## NbMoN₂ (R-3m, No. 166)
PBE results
bulk modulus: 316 GPa

## SnTiS₄ (P-3m1, No. 164)
PBE+D3(BJ) results
bulk modulus: 40 GPa

## BCT-ZnO
PBEsol results
bulk modulus: 132 GPa
experiment: ZnO (wurtzite, P63mc): bulk modulus = 142.6 GPa

## Cs₂AgAsCl₆ (P4/mmm, No. 123)
PET-MAD-S 1.6 (machine-learned potential) results
bulk modulus: 27 GPa

## cinnabar-type CdTe (P3221)
PBE results
bulk modulus: 39 GPa
experiment: CdTe (cubic, F-43m): bulk modulus = 42.4 GPa (298 K)

## cubic perovskite CsMnF₃
r2SCAN results
remark: not the ground state
bulk modulus: 72 GPa

## ordered InTe₀.₅Se₀.₅ (R3m, No. 160)
PBE+D3(BJ) results
bulk modulus: 25 GPa

## PbSi₁₁ (Cm, No. 8)
GFN1-xTB (tight binding) results
bulk modulus: 72 GPa

## CdHg₂S₃ (Imm2, No. 44)
RPBE results
bulk modulus: 58 GPa

## wurtzite MgO (P63mc)
PET-MAD-S 1.6 (machine-learned potential) results
bulk modulus: 115 GPa
experiment: MgO (periclase, Fm-3m): bulk modulus = 163 GPa

## zinc-blende BeO
PET-OMAD-S (machine-learned potential) results
bulk modulus: 209 GPa
experiment: BeO (P63mc): bulk modulus = 224.4 GPa

## LaSi₂TaO₈ (I-4m2, No. 119)
SevenNet-0+D3(BJ) (machine-learned potential) results
bulk modulus: 191 GPa

## PdPtCl₄ (Pc, No. 7)
PBEsol results
bulk modulus: 9 GPa

## MoHf2C3 (P63mc)
PET-OMat-S (machine-learned potential) results
bulk modulus: 166 GPa

## HfZrAs₃Se (P4mm, No. 99)
LDA results
bulk modulus: 128 GPa

## KLaSn₂O₆ (P4/mmm, No. 123)
SevenNet-l3i5 (machine-learned potential) results
bulk modulus: 147 GPa

## Al₃NP₂ (P3m1, No. 156), cell parameters taken from Ga₃NP₂
PET-MAD-S 1.6 (machine-learned potential) results
bulk modulus: 93 GPa

## NbMo (Pm-3m, No. 221)
PBEsol results
bulk modulus: 233 GPa

## CaZn₂PAs (P2/m, No. 10)
PET-MAD-S 1.6 (machine-learned potential) results
bulk modulus: 58 GPa

## Mg₂SnSiO₆ (R3, No. 146)
PBE results
bulk modulus: 155 GPa

## Na (Im-3m)
PBE results
bulk modulus: 8 GPa
experiment: bulk modulus = 6.42 GPa

## Co (Fm-3m, No. 225)
r2SCAN results
bulk modulus: 210 GPa
experiment: bulk modulus = 182 GPa (300 K)

## LiCd (Fd-3m, No. 227), cell parameters taken from LiAl
PET-OMAD-S (machine-learned potential) results
bulk modulus: 75 GPa

## ordered NiGe₀.₂₅Si₀.₇₅ (R3, No. 146)
PET-OMat-S (machine-learned potential) results
bulk modulus: 163 GPa

## CuAl (Pm-3m, No. 221), cell parameters taken from NiAl
r2SCAN results
bulk modulus: 201 GPa

## AgCuBr₂ (P3m1, No. 156)
GFN1-xTB (tight binding) results
bulk modulus: 42 GPa

## CaMn₂Se₃ (P-3m1, No. 164)
PET-OMat-S (machine-learned potential) results
remark: not the ground state
bulk modulus: 59 GPa

## GaNbC2 (R3m)
MACE-MPA-0 (machine-learned potential) results
bulk modulus: 102 GPa

## Cu₂HfVO₄ (P4/mmm, No. 123)
PET-OMat-S (machine-learned potential) results
bulk modulus: 188 GPa

## RuSe₂ (P6₃/mmc, No. 194)
PBE+D3(BJ) results
bulk modulus: 54 GPa

## PtPdTi2Ge4 (Pm)
PET-OMat-S (machine-learned potential) results
bulk modulus: 116 GPa

## Cu2ZnTiS4 (I-42m)
PBEsol results
bulk modulus: 89 GPa